Calculated properties

PBE predicts that ZnCdSeS (Pmm2) (-3% biaxial strain in the (001) plane, other dimensions held) (remark: without LO-TO splitting) has a highest-frequency Γ mode without LO–TO splitting of 281 cm^-1.

PBEsol gives SnSi4C3Ge2 (P3m1) a V/N of 14.4 Å3/atom.

r²SCAN predicts that Rb2MnF6 (Fm-3m) has a highest spin moment of any atom of 2.520 μ_B.

PET-OMAD-S+D3(BJ) (machine-learned potential) gives Al3PAsSb (P3m1) (-1% uniaxial strain along [11-20]) a V/N of 23.1 Å3/atom.

PET-MAD-S 1.6 (machine-learned potential) gives ε-Fe (+1.5% biaxial strain in the (0001) plane, other dimensions held) a softest optical mode frequency at q = 0 (negative if unstable) of 240.8 cm^-1.

r²SCAN gives CuTaBr2F (Pmmm) a V/N of 22.5 Å3/atom.

r²SCAN predicts that BiCuSeO (P4/nmm) (-3% biaxial strain in the (110) plane) has a hole conductivity effective mass (directional harmonic mean) of 0.484 m₀. In the lab, BiCuSeO (P4/nmm) shows a hole mass of 0.8 m_e (polycrystal, 298 K, density-of-states, undoped, single parabolic band analysis with acoustic phonon scattering, Seebeck and carrier concentration).

PBEsol predicts that the Fe-Rh-Pd compound FeRhPd2 (Fm-3m) (on the lattice of FeCoPd2) has a mean nearest-neighbour distance of 2.580 Å and an average nearest-neighbor distance at the 8-coordinate Rh site of 2.580 Å.

PBEsol gives CuAuO2 (copper gold oxide) (R-3m) a DOS near EF (about ±0.2 eV) of 0.499 states/eV per atom and an average Fermi velocity of 3.247 10⁵ m/s.

PW91 gives CeTe (cerium telluride) (Fm-3m) (remark: without LO-TO splitting) a highest-frequency Γ mode without LO–TO splitting of 153 cm^-1.

rev-vdW-DF2 predicts that WTaTe4 (tungsten tantalum telluride) (P-6m2) (-1.5% biaxial strain in the (0001) plane) has a unit-cell edge length a of 3.551 Å, a c-axis lattice parameter of 14.08 Å, a calculated density of 9.456 g/cc, a mean nearest-neighbour distance of 2.761 Å, a shortest center-to-vertex distance in the W coordination polyhedron of 2.740 Å and a maximum first-shell bond length around tungsten of 2.740 Å.

PBEsol gives ScLaBr4Cl2 (Pm) (+1.5% uniaxial strain along [001]) (remark: doubtful: it relaxed to a cell whose proportions differ from the given one's by over 8%) a hole conductivity effective mass (directional harmonic mean) of 1.738 m₀, a strain energy of 0.177 meV per atom and a uniaxial stress (tension positive) of 0.124 GPa.

GFN1-xTB (tight binding) predicts that Al5GaP3As3 (P3m1) has an elastic constant C44 of 28.19 GPa, a Poisson's ratio (Voigt–Reuss–Hill average) of 0.290, an empirical-model Hv of 4.979 GPa, a longitudinal sound velocity vl (polycrystalline) of 5.783 km/s, a transverse wave speed cT in a polycrystalline solid of 3.147 km/s and a Debye temperature from elastic wave velocities of 374.7 K.

PBEsol gives LaSn2Pb (P4/mmm) a DOS near EF (about ±0.2 eV) of 0.649 states/eV per atom.

MS2 predicts that LiAgO (lithium silver oxide) (F-43m) has a formation enthalpy of -0.57 eV per atom.

PBE gives ReFeB8 (rhenium iron boride) (C2/m) a calculated density of 6.863 g/cc, a mean nearest-neighbour distance of 1.792 Å, a unit-cell edge length a of 7.313 Å, a cell length b of 3.029 Å, a c-axis lattice parameter of 7.249 Å and a β (conventional cell) of 98.01 deg.

PBEsol predicts that a sheet of PbSe (lead selenide) (remark: without LO-TO splitting) has a highest-frequency Γ mode without LO–TO splitting of 171 cm^-1.

PBE predicts that GaAl6P7 (R3m) has a calculated VBM–CBM gap of 1.55 eV.

LDA predicts that VSnS4 (vanadium tin sulfide) (P3m1) (-0.5% biaxial strain in the (0001) plane) has a highest spin moment of any atom of 0.986 μ_B.

Stillinger-Weber (force field) gives Zn2SSe (P-4m2) an elastic constant C44 of 32.54 GPa, a Poisson's ratio (Voigt–Reuss–Hill average) of 0.333, a longitudinal sound velocity vl (polycrystalline) of 5.002 km/s, a transverse wave speed cT in a polycrystalline solid of 2.502 km/s and a Debye temperature from elastic wave velocities of 301.2 K.

AM05 gives Pb3HfTi2O9 (lead hafnium titanium oxide) (Cmmm) an electron band mass of 0.72 m₀.

CHGNet 0.3.0 (machine-learned potential) gives KAlO2 (Fd-3m) a V/N of 16.4 Å3/atom. In the lab, KAlO2 (Pbca) shows a volume of 14.35 Å³/atom (300 K, diffraction).

PET-MAD-S 1.6 (machine-learned potential) predicts that Al3GaP4 (aluminum gallium phosphide) (Cm) (+2.4% uniaxial strain along [010]) has a strain energy of 4.527 meV per atom and a uniaxial stress (tension positive) of 2.958 GPa.

r2SCAN+rVV10 predicts that SnHfS2Se2 (P3m1) has a V/N of 24.2 Å3/atom.

PET-OMat-S (machine-learned potential) gives InAlAs2 (indium aluminum arsenide) (P4/mmm) a formation enthalpy of -0.05 eV per atom.

HSE06@PBE gives AgNO3 (R-3c) a calculated VBM–CBM gap of 3.18 eV.

PBE0+D3(BJ)-ATM predicts that HfZrSe4 (P-4m2) has a calculated Eg^dir of 1.747 eV.

PBEsol predicts that WSn3O8 (tungsten tin oxide) (Pmmm) (+1% biaxial strain in the (100) plane, other dimensions held) has a DOS near EF (about ±0.4 eV) of 0.303 states/eV per atom, a strain energy of 2.044 meV per atom and an average in-plane stress (tensile positive) of 3.127 GPa.

PBE predicts that the Mo-Ir compound MoIr (R-3m) (+4.5% biaxial strain in the (0001) plane, other dimensions held) has a DOS near EF (about ±0.2 eV) of 0.922 states/eV per atom, an average Fermi velocity of 5.597 10⁵ m/s, a strain energy of 120.5 meV per atom and an average in-plane stress (tensile positive) of 25.39 GPa.

TPSS gives wurtzite ZnS (P63mc) a V/N of 20.0 Å3/atom. Experimentally, ZnS (P63mc) has a volume of 19.81 Å³/atom (diffraction).

PBEsol predicts that FeCoB (iron cobalt boride) (Ima2) (+1.5% biaxial strain in the (001) plane) has a magnetic moment of 0.99 μB per atom.

AM05 gives Zn3MgSe2Te2 (P3m1) an electron band mass of 0.13 m₀.